Simulation summary

formula, symmetry, theory, remark, formation enthalpy [eV atom⁻¹], measured
MoNiGe4, R-3m, WC, doubtful: it includes the strain energy of another functional's geometry, 0.02, -
In1 Sb3 Te6, R3m, PBE+D3(BJ), -, -0.16, -
iridium monosilicide (IrSi), Pm3̄m, PET-OMAD-S (machine-learned potential), -, -0.37, "IrSi (Pnma): formation enthalpy -127.6 kJ/mol (powder, high-temperature mixing calorimetry)"
Sn1 Ta1 Te4, P2/m, SevenNet-0 (machine-learned potential), doubtful: it includes the strain energy of another functional's geometry, -0.26, -
In2 N1 Sb1, P4̄m2, LDA, -, 0.08, -
In2 N7 Sc5, C2/m, r2SCAN, doubtful: it includes the strain energy of another functional's geometry, -1.52, -
lead zirconate (PbZrO₃), Amm2, LDA, doubtful: it includes the strain energy of another functional's geometry, -2.79, -
O6 Pb2 Sn1 Ti1, P4/mmm, SevenNet-l3i5 (machine-learned potential), -, -1.82, -
Ag2 Bi1 Sb1, P6̄m2, PBE, -, 0.08, -
ordered CuSe₀.₂₅Te₀.₇₅, P4mm, PBE+D3(BJ), -, -0.03, -
Sn4C3Ge, P3m1, rev-vdW-DF2, -, 0.75, -
Mn6PbCSn3, P63/mmc, PBE, -, 0.05, -
TaWNb, P3m1, PBEsol, doubtful: it includes the strain energy of another functional's geometry, 0.34, -
Bi1 O3 Ru1, R3m, PBE, -, -0.84, -
SnGe, F222, PBE, -, 0.17, -
SrTi2ZrO6, P4/mmm, PBE, -, -2.78, -
BaPbSn2O6, P4/mmm, PBEsol, doubtful: it includes the strain energy of another functional's geometry, -1.82, -
Al2 Pt1 Rh1, P4/mmm, PBEsol, -, -1.01, -
ordered Sn₀.₂₅Ge₀.₇₅Te, Pm, SevenNet-l3i5 (machine-learned potential), doubtful: it includes the strain energy of another functional's geometry, -0.10, -
AsBNP, P3m1, PBEsol, -, 0.22, -
As1 Mg1 P1 Si1, R3m, revTPSS, doubtful: it includes the strain energy of another functional's geometry, -0.13, -
Hf1 N4 Ta1 Ti2, P2/m, LDA, doubtful: it includes the strain energy of another functional's geometry, -1.95, -
ordered Cd₀.₅Hg₀.₅Se, R3m, r2SCAN, -, -0.49, -
C3 Hf2 Ta1, I4/mmm, PBE, -, -0.91, -